Sn3CGe2 (I-4m2) was studied in r2SCAN, where its volume per atom equals 24.1 Å^3/atom.

Within r2SCAN, SrZrAu2 (P4/mmm) (remark: without LO-TO splitting) is found to have a top zone-centre optical mode of 154 1/cm.

Within HSE06, ZrMn2O6 (P-31m) (at 5 GPa) (remark: not the ground state) is found to have a softest optical mode frequency at q = 0 (negative if unstable) of 209.6 1/cm.

L12 MnNi3 (Pm-3m) (+1% uniaxial strain along [001]) was studied in HISS (remark: doubtful: the run may have ended in a false, metastable or unconverged electronic or spin state), where its softest optical mode frequency at q = 0 (negative if unstable) equals 211.7 1/cm.

K2HSCl (P21/m) (on the lattice of K2HSBr) was studied in r2SCAN, where its static εr equals 6.3.

Within PBEsol, CaHOF (R3m) is found to have a volume per atom of 13.4 Å^3/atom.

InSnBi (F-43m) was studied in PBEsol (remark: without LO-TO splitting), where its top zone-centre optical mode equals 94 1/cm.

Within rev-vdW-DF2, RuRh2Pt (P4/mmm) is found to have a volume per atom of 14.1 Å^3/atom.

Within r2SCAN, FrRbLuInI6 (F-43m) is found to have an electron effective mass of 0.36 m_0.

Within PBEsol, Al4NPAs2 (I-4) is found to have a formation energy per atom of -0.61 eV per atom.

Within RS-DDH, AsNO (P32) is found to have a theoretical VBM–CBM gap of 4.55 eV.

Within PBEsol+SOC, B20 MnSi is found to have a mean density of states in a window of roughly ±0.2 eV centred on EF of 0.686 states/eV per atom, a maximum local spin moment of 1.046 μ_B and a largest orbital moment magnitude on any atom of 0.033 μ_B. In experiments on it, the ordered moment is 0.4 μB (cubic B20, for Mn, 0 K).

Within SevenNet-0 (machine-learned potential), ordered In0.75Ga0.25Sb0.25As0.75 (Amm2) (+3.6% biaxial strain in the (100) plane, other dimensions held) (remark: without LO-TO splitting) is found to have a top zone-centre optical mode of 176 1/cm.

MgAgCu2 (P4/mmm) was studied in PET-OMat-S (machine-learned potential), where its formation energy per atom equals -0.05 eV per atom.

Within r2SCAN, Fe2Pt3 (I4/mmm) is found to have a mean density of states in a window of roughly ±0.2 eV centred on EF of 0.612 states/eV per atom, a near-EF spin polarization of -49.31 % and a maximum local spin moment of 3.322 μ_B.

LaAg2Al3 (P6/mmm) (on the lattice of LaPd2Al3) was studied in PBEsol, where its softest optical mode frequency at q = 0 (negative if unstable) equals 106.9 1/cm.

YInAl2N4 (I-4) was studied in PBEsol, where its shear modulus (VRH average) equals 57.38 GPa, its Hill-averaged Young's modulus equals 153.4 GPa, its elastic stiffness constant C11 equals 224.1 GPa, its elastic stiffness constant C12 equals 128.4 GPa and its elastic stiffness constant C13 equals 139.3 GPa.

Within MACE-MPA-0 (machine-learned potential), TiAgB (Cmcm) (remark: without LO-TO splitting) is found to have a top zone-centre optical mode of 797 1/cm.

Zr2CAs (P63/mmc) (on the lattice of Ti2CAs) was studied in r2SCAN, where its phonon-limited in-plane resistivity ρab at 300 K equals 32.19 μΩ-cm, its c-axis ρe-ph at 300 K equals 22.82 μΩ-cm, its total EPC strength λ equals 0.620 and its 300 K electron mean free path equals 4.439 nm.

GeSiC (P3m1) was studied in LDA, where its mean density of states in a window of roughly ±0.2 eV centred on EF equals 0.179 states/eV per atom.

Within SCAN+rVV10, Bi4Se3O4 (Amm2) is found to have a theoretical min. direct gap of 1.085 eV.

Within r2SCAN, SrC2 (C2/m) is found to have a volume per atom of 19.3 Å^3/atom. As measured, SrC2 (I4/mmm) has a volume of 19.09 Å³/atom (diffraction).

Within r2SCAN, MgSc2O4 (R3m) is found to have an electron effective mass of 1.00 m_0.

Within PBEsol+D3(BJ)-ATM+SOC, Na4Au2PBi (Amm2) is found to have a volume per atom of 22.1 Å^3/atom.

Within PBEsol, TiCr2 (Fd-3m) (+1% uniaxial strain along [111]) is found to have a theoretical VBM–CBM gap of 0.00 eV.

Within PET-OMat-S (machine-learned potential), RuIr7 (Fm-3m) is found to have a formation energy per atom of -0.02 eV per atom.

Zn2SnO4 (I-42m) was studied in PBEsol, where its formation energy per atom equals -1.38 eV per atom.

cubic double perovskite Sr2AlNbO6 was studied in PBEsol, where its formation energy per atom equals -3.12 eV per atom.

Ga5AlP4As2 (Pmm2) was studied in N12, where its theoretical min. direct gap equals 1.542 eV.

Cu2MnTiS2Se2 (Fmm2) was studied in HSE06 (remark: not the ground state), where its maximum local spin moment equals 4.468 μ_B.

Within r2SCAN, ErSF (P4/nmm) (remark: not the ground state) is found to have a mean density of states in a window of roughly ±0.2 eV centred on EF of 1.723 states/eV per atom, a near-EF spin polarization of -91.78 % and a maximum local spin moment of 2.851 μ_B.

Within HSE06, Os4Al3Si (P4/mmm) (on the lattice of Fe4Al3Si) (remark: doubtful: a control may not isolate what it is meant to, or may not be quite as described) is found to have a softest optical mode frequency at q = 0 (negative if unstable) of 105.0 1/cm.